Crystal & Symmetry & Case & Functional & Remark & Result & expt. \\
\hline
zinc blende AsB & - & ε_biax = +3% in the (001) plane, all other strains zero & GW (G0W0 from PBE) & - & computed bandgap 1.4 eV & unstrained AsB (zincblende, F-43m): band gap 1.83 eV (single crystal, UV-Vis transmission) \\
AlAs3GaIn & Imm2, orthorhombic & - & PBEsol & without LO-TO splitting & highest phonon wavenumber at q = 0 (without LO–TO splitting) 358 cm^-1 & - \\
AuCuIn2 & P-3m1, trigonal & - & PBEsol & - & ρ_calc 10.16 g/cc; average nearest-neighbor distance 2.656 Å; a-axis lattice constant 4.211 Å; c-axis lattice parameter 5.216 Å; avg. NN distance at the In site (6 neighbors) 2.761 Å & - \\
MoSe4Sr & I41/a, tetragonal & - & r2SCAN & - & cell volume per atom 30 Å3/atom & - \\
AsB2Sb & P-4m2, tetragonal & at a pressure of 12 GPa & PBE0 & - & computed bandgap 2.0 eV & - \\
Al2Mo & P6/mmm, hexagonal & - & PBEsol & - & DOS within ~0.2 eV of EF 0.593 states/eV per atom; Voigt–Reuss–Hill shear modulus 72.81 GPa; VRH-averaged elastic modulus E 190.0 GPa; elastic constant C11 253.6 GPa; elastic constant C12 136.1 GPa; elastic constant C13 76.63 GPa & - \\
zircon-type AsLuO4 & - & in the LuVO4 lattice & PBEsol & - & CBM effective mass 0.40 m0 & - \\
ordered Si0.5Ge0.25Sn0.25 & P-4m2, tetragonal & -2% isotropic strain within the (001) plane & GFN1-xTB (tight binding) & - & strain energy Es 6.092 meV/atom; average in-plane stress (σxx + σyy)/2 (tensile > 0) -1.944 GPa & - \\